Formula & Symmetry & Theory & Reuss bulk modulus at 300 K by a learned potential [GPa] & experiment \\
\hline
lanthanum phosphate & Cmcm & PET-OMat, Reuss's bound at 300 K (on a structure that the potential relaxed and DFT didn't) & 90 & LaPO4 (P21/c): bulk modulus 125 GPa (single crystal, high-pressure single-crystal X-ray diffraction) \\
Hg$_2$Na$_3$Pb$_2$Tm & R3m & a learned potential, Reuss's bound at 300 K, on a structure that the potential relaxed and DFT didn't & 29.3 & - \\
PdSnY & F$\bar{4}$3m & a learned potential, Reuss's bound at 300 K, on a structure that the potential relaxed and DFT didn't & 89.6 & - \\
AsMgRu & P4/nmm & a learned potential, Reuss's bound at 300 K, on a structure that the potential relaxed and DFT didn't & 111.5 & - \\
Ga$_5$Ni & I4/mcm & a learned potential, Reuss's bound at 300 K, on a structure that the potential relaxed and DFT didn't & 77.8 & - \\
BSn$_3$Zr$_5$ & P6$_3$/mcm & a learned potential, Reuss's bound at 300 K, on a structure that the potential relaxed and DFT didn't & 119.4 & - \\
TbRh2P2 & P4/nmm & a learned potential, Reuss's bound at 300 K, on a structure that the potential relaxed and DFT didn't & 171.4 & - \\
Th3GeC & Cmcm & PET-OMat, Reuss's bound at 300 K (on a structure that the potential relaxed and DFT didn't) & 73 & - \\
CoGdO$_3$ & R$\bar{3}$c & a learned potential, Reuss's bound at 300 K, on a structure that the potential relaxed and DFT didn't & 208.3 & - \\
Dy$_2$Hg$_2$Sn & P4/mbm & a learned potential, Reuss's bound at 300 K, on a structure that the potential relaxed and DFT didn't & 69.6 & - \\
Au4Tl3 & R-3m & PET-OMAD, Reuss's bound at 300 K (on a structure that the potential relaxed and DFT didn't) & 67 & - \\
B$_3$CoV & Cmcm & a learned potential, Reuss's bound at 300 K, on a structure that the potential relaxed and DFT didn't & 275.7 & - \\
MgZnMo3N5 & P3m1 & a learned potential, Reuss's bound at 300 K, on a structure that the potential relaxed and DFT didn't & 275 & - \\
Hg$_4$NaTl$_2$Tm & Amm2 & a learned potential, Reuss's bound at 300 K, on a structure that the potential relaxed and DFT didn't & 43.4 & - \\
ILaLi$_2$Se$_2$ & P$\bar{3}$m1 & a learned potential, Reuss's bound at 300 K, on a structure that the potential relaxed and DFT didn't & 31.2 & - \\
AsGeScZr & Cmcm & PET-OMAD, Reuss's bound at 300 K (on a structure that the potential relaxed and DFT didn't) & 97 & - \\
C$_2$CoZr & Amm2 & a learned potential, Reuss's bound at 300 K, on a structure that the potential relaxed and DFT didn't & 214.7 & - \\
Ge$_2$Sm$_2$Zn & P4/mbm & a learned potential, Reuss's bound at 300 K, on a structure that the potential relaxed and DFT didn't & 69.2 & - \\
F$_6$KMg$_2$Tl & Fm$\bar{3}$m & a learned potential, Reuss's bound at 300 K, on a structure that the potential relaxed and DFT didn't & 73.8 & - \\
AgCaPb & P$\bar{6}$2m & PET-OMAD, Reuss's bound at 300 K (on a structure that the potential relaxed and DFT didn't) & 58 & - \\
Ge$_3$P$_4$Pd & I$\bar{4}$2m & a learned potential, Reuss's bound at 300 K, on a structure that the potential relaxed and DFT didn't & 89 & - \\
Y2Os3Al9 & Cmcm & a learned potential, Reuss's bound at 300 K, on a structure that the potential relaxed and DFT didn't & 127.1 & - \\
As$_{12}$BaCd$_4$ & Im$\bar{3}$ & a learned potential, Reuss's bound at 300 K, on a structure that the potential relaxed and DFT didn't & 58.9 & - \\
osmium ditelluride & Pa$\bar{3}$ & a learned potential, Reuss's bound at 300 K, on a structure that the potential relaxed and DFT didn't & 144.2 & - \\
C$_5$Ta$_4$Tb & R$\bar{3}$m & PET-OMat, Reuss's bound at 300 K, on a structure that the potential relaxed and DFT didn't & 252.2 & - \\
Na$_2$Se$_4$SiZn & I$\bar{4}$2m & PET-OMAD, Reuss's bound at 300 K (on a structure that the potential relaxed and DFT didn't) & 26 & - \\
NaLiBi2 & P4/mmm & PET-OMAD, Reuss's bound at 300 K (on a structure that the potential relaxed and DFT didn't) & 30 & - \\
PbSbTl$_2$ & P4/nmm & PET-OMat, Reuss's bound at 300 K, on a structure that the potential relaxed and DFT didn't & 37.8 & - \\
Ca$_2$Cu$_2$PdZn$_4$ & C2/m & PET-OMAD, Reuss's bound at 300 K (on a structure that the potential relaxed and DFT didn't) & 74 & - \\
AlNiSi$_2$ & P3m1 & a learned potential, Reuss's bound at 300 K, on a structure that the potential relaxed and DFT didn't & 121.9 & - \\
Au$_5$MgPr$_2$Zn$_2$ & R$\bar{3}$m & a learned potential, Reuss's bound at 300 K, on a structure that the potential relaxed and DFT didn't & 92.1 & - \\
Ag$_2$LaMg$_2$ & I4/mmm & PET-MAD, Reuss's bound at 300 K (on a structure that the potential relaxed and DFT didn't) & 58 & - \\